DFT results

At the PBE level, the (001) surface of C49 TiSi2 (d_slab = 8.9 Å) shows a work function of 4.49 eV. Measurements on TiSi2 (Fddd) find a work function of 4.1 eV. At the PBEsol level, the (11-20) surface of BaSi2 [P6/mmm, No. 191] (d_slab = 4.1 Å) shows a work function of 3.29 eV. At the PBEsol level, the (100) surface of HfTiGeSi3 [C2] (8.6 Å film) shows a work function of 4.15 eV. At the PBE level, the (100) surface of NbTiO4 [Cmmm, No. 65] (d_slab = 13.4 Å) shows a work function of 4.73 eV. At the PBEsol level, the (001) surface of epsilon-FeSi (d_slab = 6.6 Å) (remark: doubtful) shows a work function of 4.68 eV. At the r2SCAN level, the (111) surface of NiSi2 [Fm-3m] (9.3 Å film) shows a work function of 4.58 eV. When NiSi2 (Fm-3m) is measured, the work function is 5.03 eV. According to PBEsol, the (110) surface of TiSiGe [F222, No. 22] (d_slab = 8.4 Å) has a work function of 4.07 eV. According to r2SCAN, the (111) surface of fluorite-type CoSi2 [Fm-3m] (18.4 Å film) has a work function of 5.25 eV. In the lab, CoSi2 (Fm-3m) shows a work function of 4.77 eV (photoemission in ultrahigh vacuum). At the HSE06 level, a (11-20)-cut slab of ordered TaAs0.5P0.5 (ca. 10 Å thick, outermost arsenic exchanged for silicon) (remark: doubtful: this k-mesh is coarse for a metal) shows a work function of 4.28 eV. According to PBE+D3(BJ), a freestanding sheet of TiBr3 [P-1, No. 2] (1L nanosheet) has a work function of 4.92 eV. At the rVV10 level, the (10-10) surface of Pd3Ir [P-3m1, No. 164] (d_slab = 4.7 Å) shows a work function of 5.49 eV. According to PBE, the (100) surface of LaRh2As2 [P4/nmm] (4.3 Å film) has a work function of 4.01 eV. At the PBE+D3(BJ) level, a freestanding sheet of SnCuO2 [P4mm, No. 99] (2L) (remark: doubtful) shows a work function of 5.15 eV. At the PBE level, Bi substituting for W in a sheet of WTe2 (under -0.75% of biaxial strain in its plane, 8.33% Bi) shows a work function of 4.33 eV. According to PBE, the (110) surface of AlCuTa2 [Pmmm, No. 47] (d_slab = 9.3 Å) has a work function of 4.59 eV. At the PBE level, a freestanding sheet of ZrHfSe2Te2 [Pm, No. 6] (1L nanosheet) shows a work function of 4.66 eV. According to rev-vdW-DF2, a freestanding sheet of Sn2SSe2Te [Pm, No. 6] (2L) (remark: doubtful) has a work function of 5.60 eV. At the PBE level, a (11-20)-cut slab of Al4P2S3 (ca. 8 Å thick, in the ordered crystal's own setting, outermost S sites occupied by Te) shows a work function of 5.37 eV. According to r²SCAN+rVV10, the (010) surface of WTi [Cmmm, No. 65] (d_slab = 9.0 Å) has a work function of 4.89 eV. At the PBEsol level, a freestanding sheet of TaHfTe4 [P2/m, No. 10] (1L nanosheet) shows a work function of 4.52 eV. At the WC level, a (001)-cut slab of Hg (ca. 8 Å thick, outermost mercury exchanged for zinc) shows a work function of 4.24 eV. At the LDA level, the (010) surface of Cu3Ni [C2/m, No. 12] (d_slab = 6.3 Å) shows a work function of 4.84 eV. At the revPBE level, the (001) surface of InBi [P4/nmm] (9.8 Å film) shows a work function of 4.31 eV. At the PBE level, the (101) surface of Al4CuPt [P4/mmm, No. 123] (d_slab = 10.1 Å) shows a work function of 4.00 eV. At the r2SCAN level, antimony replacing germanium in a sheet of GeTe (5.56% Sb substitution) shows a work function of 3.56 eV. At the r²SCAN+D3(BJ) level, a (001) film of SrSi2 (about 8 Å thick, with Ge for the outermost Si) shows a work function of 3.67 eV. According to PBE, the (111) surface of face-centered cubic Zr (d_slab = 10.3 Å) has a work function of 4.23 eV. As measured, Zr (P63/mmc) has a work function of 4 eV (approximate mid-value of reported values). At the PBE level, the (110) surface of IrRu [P4/mmm, No. 123] (d_slab = 7.7 Å) shows a work function of 5.25 eV. According to PBEsol, the (110) surface of CuAuPtCo [Pmm2, No. 25] (d_slab = 4.4 Å) has a work function of 5.18 eV. According to PBEsol, the (11-20) surface of WC-type TaC (d_slab = 6.0 Å) has a work function of 4.01 eV. In experiments on TaC (Fm-3m), the work function is 3.93 eV (298 K). At the PBEsol level, the (11-20) surface of CrAgS2 [R3m, No. 160] (d_slab = 5.2 Å) shows a work function of 4.99 eV. According to PBEsol, a freestanding sheet of 1T-TiSe2 (1L nanosheet) has a work function of 5.42 eV.